When CsCuO2 [Cmcm] is calculated with PBE (remark: doubtful), the hole mass (harmonic mean over directions) is 3.744 m_e.
When RbLiCd2Cl6 [P4/mmm] (at 3 GPa) is calculated with PW91 (remark: doubtful), the hole mass (harmonic mean over directions) is 0.703 m_e.
When CaLa2TiO6 [P21/c] is calculated with r2SCAN (remark: doubtful), the hole mass (harmonic mean over directions) is 3.123 m_e.
When Mg6ZnO7 [R-3m] ([11-20] axis strained by +2%, remaining dimensions unchanged) is calculated with PBEsol, the hole mass (harmonic mean over directions) is 1.617 m_e, the energy relative to the unstrained cell is 3.655 meV/atom and the uniaxial stress, positive in tension is 6.112 GPa.
We ran GLLB-SC on SnHfS4 [P3m1] (in the SnPtS4 lattice) and found that its hole mass (harmonic mean over directions) is 0.566 m_e.
When cubic CaTiO3 [Pm-3m] is calculated with revPBE (remark: doubtful), the hole mass (harmonic mean over directions) is 1.214 m_e.
When ordered SnZr0.5Ti0.5O3 [Pmm2] ([010] axis strained uniaxially by +3%) is calculated with PBEsol, the hole mass (harmonic mean over directions) is 0.482 m_e, the energy relative to the unstrained cell is 5.123 meV/atom and the uniaxial stress, positive in tension is 4.217 GPa.
We ran r2SCAN on Ge5SnN8 [Pm] (+0.5% biaxial strain in the (100) plane) (remark: doubtful) and found that its hole mass (harmonic mean over directions) is 8.345 m_e.
When ordered Hf0.5Ti0.5O2 [Pc] ([001] axis strained uniaxially by -1.5%) is calculated with PBEsol (remark: doubtful), the hole mass (harmonic mean over directions) is 1.947 m_e.
We ran PBEsol on K2MnS2 [Ibam] ([100] axis strained uniaxially by +1.6%) and found that its hole mass (harmonic mean over directions) is 0.917 m_e, its largest spin moment on one atom is 4.059 μB, its energy relative to the unstrained cell is 0.325 meV/atom and its uniaxial stress, positive in tension is 0.357 GPa. Measurements on unstrained K2MnS2 (orthorhombic K2MnS2 type, Ibam) find an ordered moment of 2.279 μB (single crystal, for Mn, 4 K, single-crystal neutron diffraction).
When cubic CsGeBr3 [Pm-3m] is calculated with PBEsol, the hole mass (harmonic mean over directions) is 0.038 m_e.
We ran rev-vdW-DF2 on Pb4HgSeTe4 [R3m] and found that its hole mass (harmonic mean over directions) is 0.853 m_e.
We ran PBEsol on ordered Sn0.25Si0.75O2 [Immm] and found that its hole mass (harmonic mean over directions) is 1.317 m_e and its energy relative to the Cmmm order is 10.88 meV/atom.
We ran LAK on Sn2HfZrO6 [P4/mmm] (remark: doubtful) and found that its hole mass (harmonic mean over directions) is 0.457 m_e.
We ran r2SCAN on AlH3 [R-3c] (remark: doubtful) and found that its hole mass (harmonic mean over directions) is 2.053 m_e.
When InVO4 [I41/a] ([110] axis strained by +1.5%, remaining dimensions unchanged) is calculated with PBEsol (remark: doubtful), the hole mass (harmonic mean over directions) is 1.906 m_e.